DFT results

* triclinic Zn₁₆TcSi₁₅O₄₈ (P1): PBE0 mass density 3.47 g/cm^3, signed distance to the hull of all other phases (positive above) 69 meV atom⁻¹
* cubic Nb₃Ni (Fm-3m): r2SCAN+rVV10 mass density 8.73 g/cm^3, signed distance to the hull of all other phases (positive above) 170 meV atom⁻¹, atomization energy per atom 6.26 eV/atom, total DOS at the Fermi energy 0.61 per eV per atom
* monoclinic AgSn₂Sb₃ (Cc), (010)-oriented surface: the study of adsorption in HSE06 (starting from r2SCAN+rVV10's structures) HSE06 adsorption energy of COOH -0.42 eV, HSE06 adsorption energy of HCOO -0.97 eV, HSE06-calculated ΔΔE_ads(COOH − HCOO) 0.548 eV
* tetragonal Pd₄Au₃Al (I4/mmm), (114)-oriented surface: r²SCAN electron work function 5.05 eV
* GdNi4B (P6/mmm), (10-10) surface: r²SCAN surface energy per unit area 2.10 J/m2
* hexagonal ScVB₄ (P6/mmm): PBEsol shear modulus G 247 GPa, Young's modulus E 554 GPa
* monoclinic Hf₁₅MoO₃₂ (Cm), (001)-oriented surface: r²SCAN surface energy per unit area 1.24 J/m2
* tau-MnAl: r²SCAN atomic volume 13.9 Å3/atom
* orthorhombic SiS2 (Ibam): r2SCAN+rVV10 atomic volume 24.3 Å3/atom; vs experiment: volume 24.65 Å³/atom (diffraction)
* cubic Mg₂Zn (Fm-3m): r²SCAN shear modulus G 17 GPa, Young's modulus E 44 GPa
* La2CoGaO6 (R-3), neutral O vacancy: r2SCAN+rVV10 net moment change per monovacancy (ΔM_vac) 0.00 μ_B
* tetragonal TbAg₈Al₄ (I4/mmm), (101)-oriented surface: r²SCAN surface energy per unit area 0.85 J/m2
* tetragonal ordered AgIn₀.₅Ga₀.₅Se₂ (I-4), neutral Ag vacancy (V_Ag), Ag-rich limit: r²SCAN defect formation energy 0.70 eV
* LiMg6GaO8 (P4/mmm): r²SCAN lowest energy change on exchanging the positions of two dissimilar atoms -1.17 eV
* CoNi7Ge8 (P-1), (1-10) surface: r²SCAN N₂ adsorption energy ΔE_ads in the molecular state from r2SCAN -0.27 eV
* monoclinic AlCl₃ (C2/m): HSE06 computed minimum direct band gap 6.67 eV
* NdTa2O6F (Imma): HSE06 (remark: 4f levels left out) computed minimum direct band gap 4.98 eV, computed band gap in the presence of spin-orbit coupling 4.66 eV
* MnNb3Se6 (P6322), (0001) surface: r2SCAN+rVV10 electron work function 4.04 eV
* hexagonal Er₅Ge₃N (P6₃/mcm), (11-22)-oriented surface: r²SCAN surface energy per unit area 1.25 J/m2
* orthorhombic CoZr₂O₅ (Cmcm): r2SCAN+U net magnetization 0.00 Bohr magnetons per atom
* monoclinic ordered Cd₀.₅Zn₀.₅Te₀.₇₅Se₀.₂₅ (C2), O interstitial defect (Oᵢ): r2SCAN+rVV10 binding energy E_b of one inserted O atom 0.50 eV, relaxation volume Ω_rel of an interstitial oxygen atom 9.5 Å³, O-induced change in net cell magnetic moment (one atom added) 0.00 μ_B
* rock-salt MgSe (Fm-3m), In on Mg's site: r2SCAN, against HSE06's band edges donor depth below E_c 1.16 eV, distance of the deepest charge transition level from the closer band edge 1.16 eV
* trigonal ZrPd₃In₂ (P-3m1): r2SCAN+rVV10 specific surface energy of the easiest face in its most favourable termination 1.14 J/m2, work function ϕ of the energetically favoured termination of the easiest-to-form crystal face 4.70 eV
* LaPtSn2 (Immm): r2SCAN+rVV10 shear modulus G 44 GPa, Young's modulus E 115 GPa
* orthorhombic SrCaGe (Pnma): the study of doping limits (r2SCAN, against HSE06's band edges) n-type doping limit below the CBM -0.63 eV, p-type dopability limit above the valence band edge -0.44 eV
* rhombohedral Y₄TeS₂ (R-3m): r²SCAN shear modulus G 40 GPa, Young's modulus E 102 GPa
* monoclinic SrSn₃Se₄ (Pm), (001)-oriented surface: r2SCAN+rVV10 (remark: may be polar) surface energy per unit area 0.39 J/m2
* inverse spinel MgGa2O4 (Imma), interstitial C: r²SCAN binding energy E_b of one inserted C atom -5.86 eV, relaxation volume Ω_rel of an interstitial carbon atom 12.5 Å³, C-induced change in net cell magnetic moment (one atom added) 0.00 μ_B
* cubic Bi₂Ir₂O₇ (Fd-3m), (111)-oriented surface: r²SCAN (remark: on the first side of (111), C next to Ir, H to Ir and O) activation barrier E_a for CH₄(ads) dissociation calculated with the r2SCAN functional 0.86 eV, dissociative adsorption barrier of gas-phase CH₄ (r2SCAN) 0.568 eV, E_TS(CH₄ dissociation, r²SCAN) 0.57 eV
* monoclinic ZrNi₃Ge₂ (C2/m): PBEsol atomic volume 13.7 Å3/atom
* hexagonal MnFeGa (P6₃/mmc): r²SCAN bulk modulus B_0 147 GPa
* γ-Sr₂GeSe₄: DD-r2SCANH with spin-orbit coupling minimum direct energy gap less the fundamental gap with the dielectric-dependent hybrid DD-r²SCANH 0.08 eV